{"compound": "InO(OH)", "space_group": "Pmn21", "method": "DD-r2SCANH with spin-orbit coupling", "calculated band gap [eV]": 4.7, "expt.": "optical gap = 3.7 eV (at an unstated temperature, by diffuse reflectance, on a powder)"}
{"compound": "RhTaO4", "space_group": "I41md", "method": "hybrid DFT (HSE06)", "calculated band gap [eV]": 2.8}
{"compound": "GeO2", "space_group": "No. 59", "method": "HSE06+D3", "calculated band gap [eV]": 4.5, "expt.": "GeO2 (rutile, P42/mnm): band gap = 4.6 eV"}
{"compound": "Li3SrAlO4", "space_group": "No. 1", "method": "hybrid DFT (HSE06)", "calculated band gap [eV]": 5.8}
{"compound": "InNbTeO5(TeO3)", "space_group": "No. 29", "method": "hybrid DFT (HSE06)", "calculated band gap [eV]": 4.0}
{"compound": "TaAs2", "space_group": "No. 12", "method": "r2SCAN+rVV10", "calculated band gap [eV]": 0.0}
{"compound": "BN", "space_group": "P63/mmc", "method": "HSE06+D3", "calculated band gap [eV]": 4.9, "expt.": "band gap = 5.9 eV (hexagonal)"}
{"compound": "CdGaAlTe4", "space_group": "No. 82", "method": "hybrid DFT (HSE06)", "calculated band gap [eV]": 1.6}